spinel-type Fe2AlO4, biaxial ε∥ = +0.75%, (111) plane / DFT (PBEsol) / net magnetization: 1.29 μ_B/atom
γ′-Fe4C / LAK / net magnetization: 2.13 μ_B/atom
rhombohedral Ba3YNiO6 (R-3c) / PBE+U / net magnetization: 0.09 μ_B/atom
stannite Cu2MnSnS4, +3% (110) biaxial strain, out-of-plane dimension fixed / DFT (PBEsol) / net magnetization: 0.61 μ_B/atom; vs lab value: unstrained Cu2MnSnS4 (I-42m): saturation moment per atom = 0.5875 μB (in a saturating field, 1.4 K, vibrating-sample magnetometry)
MnCoNi2 (Pmmm), +1% biaxial strain in the (010) plane / DFT (PBEsol) / net magnetization: 0.00 μ_B/atom
TiVCrN3 (P3m1), on the lattice of TiVMoN3 / DFT (PBE) / net magnetization: 0.42 μ_B/atom
NbVO4 (Cmmm), +0.75% uniaxial strain along [001] / DFT (PBEsol) / net magnetization: 0.30 μ_B/atom
tetragonal FePt2Ni (P4/mmm) / DFT (PBE) (remark: not the ground state) / net magnetization: 1.20 μ_B/atom
trigonal RuCoIr (P3m1) / PW91 (remark: not the ground state) / net magnetization: 0.42 μ_B/atom
rhombohedral Mg2LaNi9 (R-3m) / LAK (remark: doubtful) / net magnetization: 0.32 μ_B/atom
cubic NiHgF3 (Pm-3m), alternating spin-up and spin-down (001) planes / DFT (PBEsol) / net magnetization: 0.00 μ_B/atom
tetragonal Sr2RuHfO6 (I4/m) / DFT (PBE) / net magnetization: 0.20 μ_B/atom
monoclinic NiPS3 (C2/m), biaxial ε∥ = -0.5%, (001) plane / DFT (LDA) / net magnetization: 0.00 μ_B/atom
tetragonal Fe9Ga2Al (I4/mmm) / vdW-DF-cx / net magnetization: 1.56 μ_B/atom
ThCr2Si2-type LaCo2P2 (I4/mmm), alternating spin-up and spin-down (001) planes / DFT (PBE) / net magnetization: 0.00 μ_B/atom; vs lab value: LaCo2P2 (I4/mmm): net moment = 0.184 μB/atom (at 2 K, from Arrott plots of the magnetisation, on a single crystal)
triclinic Na2LiNi3O6 (P-1), biaxial ε∥ = -3%, (010) plane / RPBE / net magnetization: 0.25 μ_B/atom
NaCrVO4 (Pnma) / PBE+U / net magnetization: 0.57 μ_B/atom
tetragonal CaSrMn2O6 (P4/mmm) / LAK (remark: not the ground state) / net magnetization: 0.62 μ_B/atom
tetragonal Fe2Co3Pt3 (P-4m2), biaxial ε∥ = -1.6%, (001) plane / DFT (PBE) / net magnetization: 1.53 μ_B/atom
tetragonal BaSr2Cr2O6 (I4/mmm) / PBE+U / net magnetization: 0.55 μ_B/atom
tetragonal WFeCu2Sb2 (P4mm), ε_[110] = +3%, uniaxial / DFT (PBEsol) / net magnetization: 0.00 μ_B/atom
tetragonal LiLaRu2O6 (P4/mmm) / DFT (PBE) (remark: doubtful) / net magnetization: 0.11 μ_B/atom
rhombohedral ZnNi3O4 (R-3m), +2% (0001) biaxial strain, out-of-plane dimension fixed / vdW-DF / net magnetization: 0.00 μ_B/atom
tetragonal Sr2RuNbO6 (P4/mmm) / DFT (PBEsol) (remark: doubtful) / net magnetization: 0.07 μ_B/atom
FePS3 (C2/m), +2.4% biaxial strain in the (001) plane / rev-vdW-DF2 (remark: not the ground state) / net magnetization: 0.00 μ_B/atom
Ta5Cr5N12 (P321) / DFT (PBEsol) / net magnetization: 0.32 μ_B/atom
tetragonal Fe4Co3Ni (P4/mmm) / DFT (PBE) / net magnetization: 2.14 μ_B/atom
Ba2TiRuO6 (Amm2) / DFT (PBE) (remark: doubtful) / net magnetization: 0.07 μ_B/atom
orthorhombic Ni3Fe5 (Cmm2), under 12 GPa / DFT (LDA) / net magnetization: 1.70 μ_B/atom; vs lab value: Fe0.625Ni0.375 (alloy) at ambient pressure: saturation moment per atom = 1.914 μB (2 K, mean moment, mainly fcc)
orthorhombic Co3Al (Pmmn) / DFT (PBEsol) / net magnetization: 0.90 μ_B/atom
B2 CoHf (Pm-3m) / DFT (PBEsol) (remark: not the ground state; doubtful) / net magnetization: 0.33 μ_B/atom
hexagonal GdNi2Al3 (P6/mmm) / PBE+U / net magnetization: 0.40 μ_B/atom